DFT results

## hexagonal Ru2Si (No. 194), at 3 gigapascals
LAK results
density of states within about 0.2 eV of the Fermi energy: 0.737 states/eV per atom
spin polarization around the Fermi energy: -43.76 %
maximum spin magnetic moment on a single atom: 1.171 μB

## cubic ruthenium diselenide
LDA results
V/N: 17.4 Å³ per atom
lab value: volume 17.41 Å³/atom (diffraction)

## monoclinic Ni3In2Sb2 (No. 12), [100]–[010] shear strain: +4.5%
PET-OMAD-S (machine-learned potential) results
strain energy E_s: 3.850 meV/atom
shear stress σ_s: 1.567 GPa

## trigonal TaVN2 (No. 156)
PBE results
density of states within about 0.2 eV of the Fermi energy: 0.434 states/eV per atom
⟨v_F⟩: 2.544 10⁵ m/s

## tetragonal Ba3TaTi2O9 (No. 123), +2% (001) biaxial strain
r²SCAN results
density of states within about 0.4 eV of the Fermi energy: 0.200 states/eV per atom
strain energy E_s: 10.95 meV/atom
average in-plane stress (σ_xx + σ_yy)/2 (tensile > 0): 6.708 GPa

## orthorhombic AlB3N4 (No. 44)
PBE+D3(BJ) results
V/N: 10.3 Å³ per atom

## rhombohedral TaCrC2 (No. 166)
MACE-MPA-0 (machine-learned potential) results
bulk modulus: 279 GPa

## In2GaAs3 (P3m1)
PBE+D3 results
heat of formation: -0.26 eV atom⁻¹

## tetragonal BeZnSnGeP4 (No. 82), [001]–[110] shear strain: +0.75%
HSE06@PBE results
calculated direct gap E_g,dir: 1.878 eV

## orthorhombic SnSi2O6 (No. 21)
rigid-ion Morse (force field) results
V/N: 16.8 Å³ per atom

## orthorhombic TiSi2O6 (No. 21)
LDA results
V/N: 15.2 Å³ per atom

## tetragonal ordered Ba0.5Sr0.5TiO3 (No. 123), ε_[001] = +1.5%, uniaxial
PBE results
⟨ε_⊥⟩: -0.366 %

## tetragonal Na3BrI2 (No. 123)
LDA results
direction-averaged hole mass m_h (harmonic mean): 0.666 m_e

## InSb (Pa-3)
revPBE results
V/N: 34.3 Å³ per atom
lab value: InSb (F-43m): volume 34.12 Å³/atom (diffraction)

## Al3PAsSb (P3m1), +2% uniaxial strain along [11-20]
PET-OMAD-S+D3(BJ) (machine-learned potential) results
lowest optical-branch frequency at the BZ center (negative for an imaginary mode): 48.34 cm-1

## RuIr2Co (C2/m), -1.6% biaxial strain in the (001) plane
PBE results
density of states within about 0.2 eV of the Fermi energy: 1.157 states/eV per atom
⟨v_F⟩: 4.175 10⁵ m/s
spin polarization around the Fermi energy: -5.40 %
maximum spin magnetic moment on a single atom: 1.163 μB
strain energy E_s: 13.47 meV/atom
average in-plane stress (σ_xx + σ_yy)/2 (tensile > 0): -10.09 GPa